Calculations on W3MoS8 (Imm2) (at 4 GPa) with HSE06 yield a calculated band gap of 1.27 eV. As measured, Mo0.25W0.75S2 (alloy, P63/mmc) has a band gap of 2.27 eV (1 layer, 300 K, scanning tunnelling spectroscopy). With M06-SX, we obtain for rhombohedral MgCN2 (magnesium cyanamide) (R-3m) (-1% biaxial strain in the (11-20) plane) a calculated band gap of 5.77 eV. Calculations on hexagonal ordered In0.5Sc0.5N (P-6m2) with revM06 yield a calculated band gap of 2.93 eV. With HSE06, we obtain for trigonal CdTiTeO6 (P-31c) a calculated band gap of 3.93 eV. With HSE06, we obtain for Ba6MgPbO2 (Fm-3m) (+1% biaxial strain in the (001) plane) a calculated band gap of 0.00 eV. Calculations on trigonal PtSn4S10 (P-3m1) with rMS-RPBEl yield a calculated band gap of 0.88 eV. Calculations on 2H-LiTaS2 (P63/mmc) (-1.5% uniaxial strain along [1-100]) with r2SCAN yield a calculated band gap of 0.89 eV. Calculations on monoclinic Sr2Sc2O5 (C2/m) with HSE06 yield a calculated band gap of 5.20 eV. With HSE06, we obtain for Sc6AsP2Sb3 (C2/m) (-1.5% biaxial strain in the (010) plane) a calculated band gap of 0.00 eV. With r2SCAN, we obtain for rhombohedral ordered Sn0.4Ge0.6Se0.6Te0.4 (R-3m) (remark: doubtful: the gap is so narrow that the bands may be crossed or inverted) a calculated band gap of 0.04 eV. With HSE06, we obtain for orthorhombic Co5GaC2 (Immm) (-0.5% biaxial strain in the (001) plane) a calculated band gap of 0.00 eV. Calculations on rock-salt tin(II) telluride with HSE06 yield a calculated band gap of 0.23 eV. Experimentally, it has a band gap of 0.18 eV (NaCl type, 300 K). With PBEsol, we obtain for V5Nb3 (P4/mmm) (on the lattice of V5Mo3) a calculated band gap of 0.00 eV. With CAM-B3LYP, we obtain for Ca2NiPdO6 (R3) a calculated band gap of 5.91 eV. With r2SCAN, we obtain for Ru2Ni2Ge3Si (Pm) a calculated band gap of 0.00 eV. Calculations on tetragonal BaZrO3 (BZO) (I4/mcm) with rSCAN yield a calculated band gap of 3.82 eV. Experimentally, BaZrO3 (cubic perovskite, Pm-3m) has a band gap of 4.76 eV (UV-visible transmittance). With HSE06+D3(BJ), we obtain for monoclinic AsSb5 (Cm) (-0.8% biaxial strain in the (001) plane) (remark: doubtful) a calculated band gap of 0.20 eV. Calculations on bcc Ar (Im-3m) with TASK yield a calculated band gap of 13.18 eV. In experiments on Ar (Fm-3m), the band gap is 14.16 eV (limit of the j=3/2 exciton series). With HSE06, we obtain for orthorhombic CeNi (Cmcm) a calculated band gap of 0.00 eV. Experimentally, CeNi (Cmcm) has a band gap of 0 eV (a metal, no gap). Calculations on hexagonal La5ZnPb3 (P63/mcm) (+1.6% biaxial strain in the (0001) plane) with HSE12 yield a calculated band gap of 0.00 eV. Calculations on monoclinic C38H22 (P21/c) with LDA yield a calculated band gap of 1.36 eV. With TM, we obtain for tetradymite-type Bi2Te2Se (R-3m) a calculated band gap of 0.37 eV. In experiments on it, the band gap is 0.3 eV. Calculations on monoclinic Ca5P8 (C2/m) (+2% biaxial strain in the (001) plane, other dimensions held) with HSE06 yield a calculated band gap of 1.99 eV. With HSE06, we obtain for triclinic Zn2CrS4 (P1) (remark: not the ground state) a calculated band gap of 1.08 eV. With HSE06, we obtain for monoclinic AuAg2Sn4 (C2/m) (-3% biaxial strain in the (001) plane) a calculated band gap of 0.00 eV. Calculations on K2CdGeSe3S (Cmm2) with Hartree-Fock yield a calculated band gap of 9.07 eV. Calculations on triclinic CaLa3Rh2Si2 (P1) with HSE06 yield a calculated band gap of 0.00 eV. Calculations on Au5Zn3 (P4/mmm) (+1.5% biaxial strain in the (001) plane, other dimensions held) with MS-PBEl yield a calculated band gap of 0.00 eV. Calculations on orthorhombic V4O9 (Pnma) (+1.5% uniaxial strain along [010], other dimensions held) with PBEsol yield a calculated band gap of 0.00 eV. With HSE06, we obtain for monoclinic Ba2InAsP (P21/m) (at 0.5 GPa) a calculated band gap of 0.00 eV. With HSE06, we obtain for cubic LiZrRhSi (F-43m) a calculated band gap of 2.22 eV. Calculations on tetragonal ZrRe2Pd9 (P4/mmm) with r2SCAN yield a calculated band gap of 0.00 eV.